Simulation summary

We ran r2SCAN, for the best-conducting or the mean polarisation on NaPdSb in F-43m (remark: above a zero of ε1 at 3.03 eV that is too damped to count) and found that its energy of the lowest plasmon for the best-conducting or the mean polarisation is 12.50 eV. We ran r2SCAN+D4 on (NF3)(BrF5) in Cm and found that its density is 2.78 g/cm³ and its energy above competing phases is 9 meV/atom. When B20 PtAl is calculated with phonons alone in PBEsol, at 300 K, the mean free path of electrons at 300 K is 17.7 nm. When Tl2AgScF6 in Fm-3m is calculated with r2SCAN+rVV10, the formation energy is -2.73 eV/atom. We ran r2SCAN on ThPtAg in P-6m2 and found that its volume is 22.3 Å³/atom. We ran HSE06 on AsP in C2/m and found that its calculated least direct gap is 0.43 eV. In the lab, P0.5As0.5 (alloy, Cmce) shows a band gap of 0.26 eV (absorption edge from polarised infrared reflection). When Li5CdO3 in P2/c is calculated with HSE06, the volume is 10.6 Å³/atom. We ran r2SCAN on LiNbSi2 in I4/mmm and found that its formation energy is -0.30 eV/atom.